Computed values

compound; space group; system; measured; method; remark; result
ZnNiSc; Cmcm; -; -; GGA-PBEsol; -; lowest optical phonon at the zone centre (negative if imaginary) 116.8 cm⁻¹
Se2S; C2; (001)-plane biaxial strain: -1%; -; PBE+D3(BJ); doubtful; static permittivity 16.6
rock salt AlN; -; (111)-plane biaxial strain: -1.6%; AlN (F-43m): highest zone-centre phonon = 646 cm⁻¹ (film, infrared spectroscopic ellipsometry); r²SCAN; without LO-TO splitting; top optical phonon 514 cm⁻¹
CaH2; Fm-3m; -; -; PET-MAD-S 1.6 (machine-learned potential); -; lowest optical phonon at the zone centre (negative if imaginary) 725.1 cm⁻¹
Zn2Mg2SeTe3; Fmm2; -; -; GGA-PBEsol; -; volume 28.9 Å³ per atom
Ga2Li2SSe3; P3m1; lattice fixed to that of In2Ga2SSe3; -; PBE+D3(BJ); -; "mean distance to the nearest neighbour 2.492 Å; mean distance from the Li site to its 4 nearest neighbours 2.438 Å"
ZnPbCl6; R-3; -; -; MACE-MPA-0 (machine-learned potential); -; "shear modulus (Hill average) 11.75 GPa; Young's modulus (Hill average) 29.25 GPa; elastic constant C11 28.94 GPa; elastic constant C12 6.10 GPa; elastic constant C13 16.23 GPa; elastic constant C33 50.60 GPa"
InGaCu2O4; P-3m1; -; -; PBE+U; doubtful; hole mass (harmonic mean over directions) 2.216 m_e
SrO2; I4/mmm; -; -; HSE; -; computed band gap 4.68 eV
PtNi; R-3m; -; Ni0.5Pt0.5 (alloy, Fm-3m): ordered moment = 0.28 μB (for Ni, magnetic diffuse neutron scattering); DFT-LDA; -; "density of states within about 0.2 eV of the Fermi level 1.681 states/eV per atom; mean Fermi velocity 3.064 10⁵ m/s; spin polarisation near the Fermi level -60.70 %; largest spin moment on one atom 0.751 μB"
CrTaN2; Pmm2; -; -; PET-OMat-S (machine-learned potential); -; energy of formation -0.82 eV per atom
HfAl2SrO6; P4/mmm; lattice fixed to that of BaAl2HfO6; -; HSEsol; -; computed band gap 3.42 eV